DFT results

When AlGa₄Ir (No. 140) is calculated with HSE06, the D(E) averaged from about 0.4 eV below to about 0.4 eV above E_F is 0.276 states/eV per atom, the Hill shear modulus is 41.82 GPa, the Young's modulus (Voigt–Reuss–Hill average) is 111.4 GPa, the stiffness matrix element C11 is 173.3 GPa, the stiffness matrix element C12 is 51.47 GPa and the stiffness matrix element C13 is 75.58 GPa. When Ni substituting for Pd (9-fold site) in CaPd4Al6 (P-6m2) (1 in 12) is calculated with r2SCAN, the D(E) averaged from about 0.4 eV below to about 0.4 eV above E_F is 0.327 states/eV per atom. When As₂La₄PSb (No. 65) is calculated with BLYP, the D(E) averaged from about 0.4 eV below to about 0.4 eV above E_F is 0.167 states/eV per atom. When S₂Sb₅Se₅ (No. 12) is calculated with PBEsol, the D(E) averaged from about 0.4 eV below to about 0.4 eV above E_F is 0.302 states/eV per atom, the Hill shear modulus is 10.68 GPa, the Young's modulus (Voigt–Reuss–Hill average) is 29.19 GPa, the Hill-averaged Poisson ratio is 0.367, the longitudinal wave speed c_L in a polycrystal is 2.977 km/s and the polycrystalline shear wave velocity is 1.366 km/s. When a neutral Mg vacancy (V_Mg) (next to 4 Ag and 4 Mg) in AgLaMg₂ (No. 216) (64-atom cell) is calculated with r2SCAN, the D(E) averaged from about 0.4 eV below to about 0.4 eV above E_F is 0.610 states/eV per atom. When Mn substituting for Rh (Mn_Rh) in Co₇Rh (No. 225) (1 in 4) is calculated with r2SCAN, the D(E) averaged from about 0.4 eV below to about 0.4 eV above E_F is 0.729 states/eV per atom and the spin polarization P close to the Fermi level is -62.77 %. When a neutral Sn-on-Ca antisite defect (Sn_Ca) in Ca₂CoSn₈ (No. 123) (33-atom cell) is calculated with vdW-DF3-opt1, the D(E) averaged from about 0.4 eV below to about 0.4 eV above E_F is 0.462 states/eV per atom. We ran rSCAN on Si substituting for P (Si_P) in GaInPSb (No. 156) (11.1% Si) and found that its D(E) averaged from about 0.4 eV below to about 0.4 eV above E_F is 0.130 states/eV per atom. We ran optB88-vdW on V2PdAgS4 (P-3m1) and found that its D(E) averaged from about 0.4 eV below to about 0.4 eV above E_F is 0.443 states/eV per atom. We ran optB88-vdW on Sc2BiS (R-3m) and found that its D(E) averaged from about 0.4 eV below to about 0.4 eV above E_F is 0.546 states/eV per atom. When Ag substituting for Rh (Ag_Rh) in Al₄RhSi₂Sr (No. 123) (25% Ag) is calculated with r2SCAN, the D(E) averaged from about 0.4 eV below to about 0.4 eV above E_F is 0.228 states/eV per atom. When Cu substituting for Au (Cu_Au) in AuO₂Pd (No. 194) (1 in 8) is calculated with PBEsol, the D(E) averaged from about 0.4 eV below to about 0.4 eV above E_F is 0.584 states/eV per atom. When a neutral Sn vacancy (V_Sn) (5-fold site) in BiRh₄Sn₃Sr₂ (No. 115) (30-atom cell) is calculated with r2SCAN+SOC, the D(E) averaged from about 0.4 eV below to about 0.4 eV above E_F is 0.525 states/eV per atom. When AgIn (No. 51) is calculated with HSE03, the D(E) averaged from about 0.4 eV below to about 0.4 eV above E_F is 0.262 states/eV per atom and the ΔH_mix from the P63/mmc end members Ag and In is -30.05 meV atom⁻¹. When Fe substituting for Si in Cr3Si (Pm-3n) (25% Fe) is calculated with HISS, the D(E) averaged from about 0.4 eV below to about 0.4 eV above E_F is 0.349 states/eV per atom, the spin polarization P close to the Fermi level is 12.27 %, the total spin magnetic moment of the cell is 6.384 μ_B and the maximum local spin moment is 3.160 μ_B. We ran r2SCAN on D03 Fe₃Ge and found that its D(E) averaged from about 0.4 eV below to about 0.4 eV above E_F is 0.724 states/eV per atom, its spin polarization P close to the Fermi level is -43.94 % and its maximum local spin moment is 2.599 μ_B. When Fe3Ge (Pm-3m) is measured, the ordered moment is 2.2 μB (for Fe, magnetization and Mossbauer spectroscopy). When CFeY (No. 131) is calculated with HISS, the D(E) averaged from about 0.4 eV below to about 0.4 eV above E_F is 0.217 states/eV per atom, the spin polarization P close to the Fermi level is 20.94 % and the maximum local spin moment is 2.743 μ_B. We ran OFR2 on Cu substituting for Pd (Cu_Pd) (next to 3 Co and 9 Pd) in Co₂NiPd (No. 156) (12.5% Cu) (remark: doubtful: the average over energy may be far from the value at the Fermi level itself, and can even change the other way) and found that its D(E) averaged from about 0.4 eV below to about 0.4 eV above E_F is 1.025 states/eV per atom. When Cd substituting for Al (Cd_Al) in cubic Laves phase Al₂Sc (1 in 16) is calculated with r2SCAN, the D(E) averaged from about 0.4 eV below to about 0.4 eV above E_F is 0.544 states/eV per atom. We ran HSE06 on Sr2YCu3O6 (P4/mmm) and found that its D(E) averaged from about 0.4 eV below to about 0.4 eV above E_F is 0.104 states/eV per atom. We ran r2SCAN on a neutral Pd-on-Nb antisite in Nb2Pd9Zn (P4/mmm) (24-atom cell) (remark: doubtful: the average over energy may be far from the value at the Fermi level itself, and can even change the other way) and found that its D(E) averaged from about 0.4 eV below to about 0.4 eV above E_F is 0.606 states/eV per atom. We ran rVV10 on a neutral Se vacancy (V_Se) (site 1 of 3) in HfSe₃TaTe (No. 156) (24-atom cell) and found that its D(E) averaged from about 0.4 eV below to about 0.4 eV above E_F is 0.557 states/eV per atom. We ran PBEsol on a neutral Nb-on-Hf antisite defect (Nb_Hf) in HfMo₂N₄Nb (No. 156) (32-atom cell) and found that its D(E) averaged from about 0.4 eV below to about 0.4 eV above E_F is 0.472 states/eV per atom. We ran PBEsol on Bi substituting for Ru (Bi_Ru) in RuSn₂ (No. 140) (25% Bi) and found that its D(E) averaged from about 0.4 eV below to about 0.4 eV above E_F is 0.466 states/eV per atom. We ran PBEsol on a neutral B vacancy (V_B) in B₄FeTa (No. 191) (24-atom cell) and found that its D(E) averaged from about 0.4 eV below to about 0.4 eV above E_F is 0.451 states/eV per atom. We ran r2SCAN on a neutral Fe-on-Hf antisite defect (Fe_Hf) (next to 12 Fe, 3 Ga and 1 Hf) in Fe₈GaHf₃ (No. 8) (36-atom cell) and found that its D(E) averaged from about 0.4 eV below to about 0.4 eV above E_F is 0.604 states/eV per atom, its spin polarization P close to the Fermi level is -23.30 %, its total spin magnetic moment of the cell is 50.88 μ_B and its maximum local spin moment is 3.025 μ_B. We ran HSE06 on Ba₂CuO₄ (No. 139) and found that its D(E) averaged from about 0.4 eV below to about 0.4 eV above E_F is 0.151 states/eV per atom. When C15 Co₂La is calculated with WC (remark: doubtful: a missing or small moment may come from starting with too little spin, or none), the D(E) averaged from about 0.4 eV below to about 0.4 eV above E_F is 1.778 states/eV per atom and the maximum local spin moment is 0.000 μ_B. We ran BEEF-vdW on Si substituting for As (Si_As) (next to 4 Al) in Al₃As₂GaN₂ (No. 156) (1 in 8) and found that its D(E) averaged from about 0.4 eV below to about 0.4 eV above E_F is 0.146 states/eV per atom. We ran r2SCAN on Co substituting for Ge (Co_Ge) in GaGeMn (No. 129) (1 in 8) and found that its D(E) averaged from about 0.4 eV below to about 0.4 eV above E_F is 0.418 states/eV per atom, its spin polarization P close to the Fermi level is -15.18 %, its total spin magnetic moment of the cell is 27.21 μ_B and its maximum local spin moment is 3.518 μ_B. We ran LDA on Al₂NiRu₂ (No. 83) and found that its D(E) averaged from about 0.4 eV below to about 0.4 eV above E_F is 0.682 states/eV per atom. We ran PBEsol on Zr substituting for W (Zr_W) (site 3 of 3) in C₃N₄Nb₄W₃ (No. 156) (16.7% Zr) and found that its D(E) averaged from about 0.4 eV below to about 0.4 eV above E_F is 0.258 states/eV per atom.